Computed values

| crystal | space group | case | functional | remark | result | expt. |
|---|---|---|---|---|---|---|
| rhombohedral C$_5$TaTi$_4$ | R$\bar{3}$m | biaxially strained by +1.5% in the (0001) plane, cell otherwise fixed | PBEsol | - | calculated VBM–CBM gap 0.0 eV | - |
| tetragonal O$_2$Sn | P4$_2$/mnm | lattice parameters set to PbO$_2$ values | PET-MAD-S 1.6 (machine-learned potential) | without LO-TO splitting | ω$_{max}$(Γ) 585 cm⁻¹ | unstrained O2Sn (rutile, P42/mnm): highest zone-centre phonon 779.5 cm⁻¹ (powder, 80 K, Raman spectroscopy) |
| orthorhombic HfMo$_2$W$_2$Zr | Imm2 | at p = 3 GPa | TPSS | - | DOS within ~0.2 eV of E$_F$ 0.478 states/eV per atom | - |
| orthorhombic MnOTe | Imm2 | (001) in-plane biaxial strain of +2% | MACE-MPA-0 (machine-learned potential) | - | average volume per atom 24 Å³/atom | - |
| YScSb4 | Amm2 | -3.6% biaxial strain in the (100) plane | r2SCAN+rVV10 | - | DOS within ~0.2 eV of E$_F$ 0.520 states/eV per atom | - |
| rhombohedral C$_3$Si$_7$ | R3m | - | PBE | - | DOS within ~0.2 eV of E$_F$ 0.208 states/eV per atom | - |
| infinite-layer CaCoO$_2$ | P4/mmm | uniaxially strained by -2% along [100] | PBEsol | - | DOS within ~0.2 eV of E$_F$ 0.727 states/eV per atom; average band velocity magnitude at E$_F$ 2.847 10⁵ m/s; spin polarisation in the vicinity of the Fermi level -72.76 %; maximum local spin moment 1.673 Bohr magnetons; ΔE vs. the undeformed cell 2.808 meV/atom; uniaxial stress (tension positive) -4.458 GPa | - |
| orthorhombic HfO$_8$SnZr$_2$ | C222 | - | r²SCAN | - | formation energy from the elements -3.3 eV/atom | - |